SG4 run on rock-salt SrO (space group Fm-3m), +1% uniaxial strain along [110] finished: strain energy per atom = 0.661 meV per atom, σ (uniaxial, tension positive) = 1.371 GPa
r2SCAN run on CaPtAs (space group P-6m2), on the lattice of LaPtAs finished: ρ_ph(300 K) in the ab plane = 22.96 μΩ·cm, phonon-limited resistivity along the c axis at 300 K = 84.60 μΩ·cm, electron-phonon coupling parameter = 0.647, conduction-electron mean free path at 300 K = 4.934 nm; vs lab value: unstrained CaPtAs (tetragonal noncentrosymmetric CaPtAs type, I41md): electron–phonon coupling constant 0.5 (ceramic, by McMillan's formula, specific heat and Tc)
r²SCAN-L run on BaPt₂BAs (space group I4mm) finished: DOS within ~0.2 eV of E_F = 0.565 states/eV per atom
HSE06 run on GaAlPN (space group P4̄m2) (remark: doubtful) finished: calculated E_gap = 0.31 eV
HSE06 run on AuAg₄ (space group I4/m), at 10 GPa finished: calculated E_gap = 0.00 eV
revTPSS run on HgCdSTe (space group R3m) finished: formation enthalpy = -0.21 eV/atom
PBEsol run on ordered In₀.₅Ga₀.₅Sb (space group P2/m) (remark: without LO-TO splitting) finished: top zone-centre optical mode = 149 1/cm
r²SCAN+rVV10 run on ZrMoSe₃Te (space group P3m1), -1% biaxial strain in the (0001) plane finished: DOS within ~0.2 eV of E_F = 0.367 states/eV per atom, strain energy per atom = 1.630 meV per atom, average in-plane stress (tensile positive) = -1.209 GPa
MACE-MPA-0 (machine-learned potential) run on Cd₄HgZnTe₆ (space group P3m1) finished: volume = 35.6 Å^3/atom
PBEsol run on YAu4Ag2 (space group I4/mmm) finished: formation enthalpy = -0.38 eV/atom
r2SCAN run on Ba₃SrZn₄O₈ (space group Pm) finished: relative permittivity ε_r (electronic contribution, averaged over directions) = 4.069, static refractive index n(0) averaged over directions = 2.017
HSE06 run on Ba₂SeH₂ (space group I4/mmm), -1% biaxial strain in the (100) plane finished: calculated min. direct gap = 2.943 eV, strain energy per atom = 1.277 meV per atom, average in-plane stress (tensile positive) = -0.860 GPa
PBEsol run on La3AgAl3Ge2 (space group P-62m) finished: formation enthalpy = -0.62 eV/atom
AM05 run on fluorite-type AuIn₂ finished: DOS within ~0.2 eV of E_F = 0.347 states/eV per atom, mean carrier speed at the Fermi energy = 11.55 10⁵ m/s
PBEsol run on diamond-cubic germanium, at 2 GPa finished: volume = 22.2 Å^3/atom; vs lab value: Ge (Fd-3m) at ambient pressure: volume 22.63 Å³/atom (diffraction)
r2SCAN run on BeMg₃S₄ (space group Cm) finished: relative permittivity ε_r (electronic contribution, averaged over directions) = 4.048, static refractive index n(0) averaged over directions = 2.012